{"formula": "rhombohedral Mo2SSeTe2", "sg": "R3m, rhombohedral", "xc": "DFT-PBEsol", "remark": "doubtful: it includes the strain energy of another functional's geometry", "formation energy [eV per atom]": -0.5}
{"formula": "CaAl2S4", "sg": "Cccm", "xc": "DFT (LDA)", "remark": "doubtful: it includes the strain energy of another functional's geometry", "formation energy [eV per atom]": -1.5}
{"formula": "orthorhombic CGe3Si6", "sg": "Imm2, orthorhombic", "xc": "hybrid DFT (HSE06)", "formation energy [eV per atom]": 0.3}
{"formula": "tetragonal HfTi2InC", "sg": "P4/mmm, tetragonal", "xc": "DFT (r2SCAN)", "formation energy [eV per atom]": -0.6}
{"formula": "tetragonal FeP2", "sg": "I4/mcm, tetragonal", "xc": "TM", "formation energy [eV per atom]": -0.2, "measured": "FeP2 (Pnnm): formation enthalpy -46 kcal/mol (298 K)"}
{"formula": "hexagonal Ga5Si", "sg": "P-62m, hexagonal", "xc": "AM05", "formation energy [eV per atom]": 0.1}
{"formula": "orthorhombic PdPt3S4", "sg": "Fmmm, orthorhombic", "xc": "DFT (r2SCAN)", "formation energy [eV per atom]": -0.5}
{"formula": "MgMoN2", "sg": "P63/mmc", "xc": "DFT-PBEsol", "formation energy [eV per atom]": -1.1}
{"formula": "α-PbF2", "xc": "hybrid DFT (HSE06)", "remark": "doubtful: it includes the strain energy of another functional's geometry", "formation energy [eV per atom]": -2.4, "measured": "formation enthalpy -664 kJ/mol, or -2.294 eV/atom (orthorhombic)"}
{"formula": "orthorhombic NbVW2", "sg": "Cmmm, orthorhombic", "xc": "MACE-MPA-0 (machine-learned potential)", "formation energy [eV per atom]": -0.1}
{"formula": "monoclinic Na2SnCl5F", "sg": "Cm, monoclinic", "xc": "r2SCAN+D3(BJ)-ATM", "formation energy [eV per atom]": -1.8}
{"formula": "BaAgGe", "sg": "P-6m2", "xc": "SCAN", "formation energy [eV per atom]": -0.5}
{"formula": "tetragonal Ta4Pd", "sg": "I4/mmm, tetragonal", "xc": "hybrid DFT (HSE06)", "formation energy [eV per atom]": -0.1}
{"formula": "trigonal MgBeZnSe3", "sg": "P3m1, trigonal", "xc": "DFT (r2SCAN)", "formation energy [eV per atom]": -1.0}
{"formula": "Ba2CaSe3", "sg": "P-3m1", "xc": "PET-OMat-S (machine-learned potential)", "formation energy [eV per atom]": -2.0}
{"formula": "orthorhombic Hf2ZrRu3Fe3Si3", "sg": "Imm2, orthorhombic", "xc": "r2SCAN+rVV10", "formation energy [eV per atom]": -0.6}
{"formula": "orthorhombic BaSi", "sg": "Pnma, orthorhombic", "xc": "DFT (r2SCAN)", "formation energy [eV per atom]": -0.5, "measured": "BaSi (Cmcm): formation enthalpy -0.519 eV per atom (give or take 0.03, by Knudsen effusion)"}
{"formula": "orthorhombic Cs2SrI3Cl", "sg": "Immm, orthorhombic", "xc": "DFT (r2SCAN)", "formation energy [eV per atom]": -2.1}
{"formula": "KMgAsCl6", "sg": "P312", "xc": "PET-MAD-S 1.6 (machine-learned potential)", "formation energy [eV per atom]": -1.6}
{"formula": "RbCdYF6", "sg": "P312", "xc": "r2SCAN+D3(BJ)-ATM", "remark": "doubtful: it includes the strain energy of another functional's geometry", "formation energy [eV per atom]": -3.4}
{"formula": "KAlTe2", "sg": "I4/mcm", "xc": "DFT-PBEsol", "formation energy [eV per atom]": -0.8}
{"formula": "orthorhombic Nb8Sn", "sg": "Fmmm, orthorhombic", "xc": "DFT (r2SCAN)", "formation energy [eV per atom]": -0.1}
{"formula": "tetragonal TiPd3", "sg": "I4/mmm, tetragonal", "xc": "AM05", "formation energy [eV per atom]": -0.6, "measured": "TiPd3 (P63/mmc): formation enthalpy -260 kJ/mol"}
{"formula": "rhombohedral TlSnBr3", "sg": "R3c, rhombohedral", "xc": "hybrid DFT (HSE06)", "formation energy [eV per atom]": -0.9}